Calculated properties

GW (G0W0@PBEsol) run on monoclinic VBiO4 finished: calculated E_gap = 3.7 eV
HISS run on Pb3SnS4 (R-3m) finished: calculated E_gap = 0.6 eV
PBEsol run on BaCu (Cmcm), on the lattice of BaZn finished: mean nearest-neighbour distance = 2.892 Å, ⟨d⟩ from the Cu site to its 2 NNs = 2.463 Å
PET-OMat-S+D3(BJ) (machine-learned potential) run on LiTiRuBi (F-43m, cubic) finished: longitudinal wave velocity of the polycrystalline aggregate = 4.556 km s⁻¹, isotropic aggregate VS = 2.267 km s⁻¹, Debye temperature from elastic constants = 302.4 K
rev-vdW-DF2 run on TiGeO4 (Pmn21, orthorhombic) finished: calculated E_gap = 1.6 eV
r2SCAN run on TaAsO5 (P4/nmm, tetragonal), -2.4% uniaxial strain parallel to [110] finished: cell volume per atom = 13 Å^3/atom
CAM-B3LYP run on AlBAs2 (R3m, rhombohedral), uniaxially strained by -3% along [1-100], zero transverse strain (remark: doubtful: the step to a band edge, which was taken from another method's bands, may not hold here) finished: calculated E_gap = 3.8 eV
WC run on RuPtO4 (Cmmm, orthorhombic), under an applied pressure of 2 GPa finished: calculated E_gap = 0.0 eV
CHGNet 0.3.0 (machine-learned potential) run on ordered Mg0.4Zn0.6S (R3m, rhombohedral), under +1.12% shear between [1-100] and [11-20] finished: strain energy Es = 0.124 meV atom⁻¹, shear stress σs = 0.191 GPa
r2SCAN run on CsBeBrCl2 (Cc, monoclinic), -2.4% uniaxial strain parallel to [100] finished: calculated direct band gap = 5.883 eV
LDA run on ScI3 (R-3, rhombohedral), (0001) plane strained biaxially by +3% finished: cell volume per atom = 36 Å^3/atom
mBEEF run on Nb5Ru (P4/mmm, tetragonal) finished: N(E) within ~0.2 eV of EF = 0.756 states/eV per atom
HSE06 run on Sm2Rh6BC (Fm-3m, cubic) finished: magnetic moment = 0.9 μ_B/atom
LDA run on MgBe2N2 (P-3m1, trigonal) finished: cell volume per atom = 7 Å^3/atom; vs lab value: volume 7.70 Å³/atom (diffraction)
HSE06 run on Zr2Ga (P63/mmc) finished: N(E) within ~0.2 eV of EF = 0.806 states/eV per atom
PET-OMAD-S (machine-learned potential) run on Ba2CuZnAl2 (P-6m2, hexagonal) finished: enthalpy of formation = -0.1 eV atom⁻¹
r2SCAN run on Cd8Al (I4/mmm, tetragonal) (remark: without LO-TO splitting) finished: highest optical phonon frequency at Γ = 152 cm⁻¹
PBEsol run on VPd3 (Pm-3m, cubic), uniaxially strained by +2.25% along [111], zero transverse strain (remark: not the ground state; without LO-TO splitting) finished: highest optical phonon frequency at Γ = 222 cm⁻¹
PBEsol run on CaO2 (C2/c, monoclinic), +1% uniaxial strain parallel to [010] finished: cell volume per atom = 12 Å^3/atom
r²SCAN+D3(BJ) run on LaInSeS (Pm, monoclinic) finished: enthalpy of formation = -1.7 eV atom⁻¹
HISS run on Sr2N2Cl (C2/c), -2% biaxial strain in the (001) plane finished: calculated E_gap = 0.0 eV
PBEsol run on beta-PtO2 (Pnnm) finished: cell volume per atom = 11 Å^3/atom
r2SCAN run on MgHg3S2Te2 (R3m), -2% biaxial strain in the (0001) plane finished: cell volume per atom = 29 Å^3/atom
PBEsol run on Ca4Zn2SbAsBi2 (Cm, monoclinic) (remark: without LO-TO splitting) finished: highest optical phonon frequency at Γ = 247 cm⁻¹